Simulation summary

[HSE06+D3(BJ)] C₄H₅BrN₂O in P1̄, P = 1 GPa: average volume per atom = 10.3 Å³ per atom; vs measured: C4H5BrN2O (P-1) at ambient pressure: volume 11.53 Å³/atom (293 K, diffraction)
[r2SCAN meta-GGA] Ba2Zn2PSbO in Cm: average volume per atom = 23.9 Å³ per atom
[r2SCAN meta-GGA] NbTa₃Cs₄O₁₂ in Im3̄m: average volume per atom = 14.0 Å³ per atom
[HSE06 hybrid DFT] Pd₁₂TiSc₃ in P3̄m1: average volume per atom = 15.5 Å³ per atom
[DFT (PBEsol)] zinc germanium arsenide in R3m: average volume per atom = 22.6 Å³ per atom; vs measured: ZnGeAs2 (I-42d): volume 22.40 Å³/atom (diffraction)
[HSE06+D3(BJ)] C₆H₄Br₂O₂Se in Pc, P = 1.5 GPa: average volume per atom = 12.5 Å³ per atom; vs measured: C6H4Br2O2Se (Pc) at ambient pressure: volume 13.96 Å³/atom (120 K, diffraction)
[r2SCAN meta-GGA] half-Heusler CuMgSb: average volume per atom = 19.7 Å³ per atom; vs measured: volume 19.55 Å³/atom (diffraction)
[r2SCAN meta-GGA] CsHg2InTe4 in I222: average volume per atom = 41.9 Å³ per atom
[r2SCAN meta-GGA] CaCuZn2Se4 in I-42m, +1.2% uniaxial strain along [110]: average volume per atom = 25.0 Å³ per atom
[r2SCAN meta-GGA] SnCuLa₃Se₇ in P6₃, (0001) in-plane biaxial strain of +1%: average volume per atom = 26.9 Å³ per atom
[r2SCAN meta-GGA] PdMoNb₆ in Pmmm: average volume per atom = 17.3 Å³ per atom
[DFT (PBEsol)] Na3VSe4 in Immm: average volume per atom = 38.8 Å³ per atom